{"formula": "B1 SrO", "case": "+1% biaxial strain parallel to (110)", "experimental value": "unstrained SrO (Fm-3m): volume = 17.18 Å³/atom (diffraction)", "xc": "r2SCAN", "volume [Å³/atom]": 17.5}
{"formula": "CaLa2PbO6", "sg": "R-3", "xc": "MACE-MPA-0 (machine-learned potential)", "volume [Å³/atom]": 16.0}
{"formula": "Mg₂SnZnSe₄", "sg": "C2/m", "xc": "r2SCAN", "volume [Å³/atom]": 21.9}
{"formula": "In₂Ga₅P₆Sb", "sg": "R3m", "xc": "r2SCAN", "volume [Å³/atom]": 22.9}
{"formula": "EuAg₂GeSi", "sg": "I4mm", "xc": "PET-OMat-S (machine-learned potential)", "volume [Å³/atom]": 20.4}
{"formula": "V3HfSSe7", "sg": "Cm", "xc": "r²SCAN+rVV10", "volume [Å³/atom]": 21.3}
{"formula": "LiGe2", "sg": "R-3m", "case": "+3% uniaxial strain along [0001]", "xc": "LDA", "volume [Å³/atom]": 18.9}
{"formula": "CO₂ phase I", "experimental value": "volume = 14.82 Å³/atom (150 K, diffraction)", "xc": "rev-vdW-DF2", "volume [Å³/atom]": 14.2}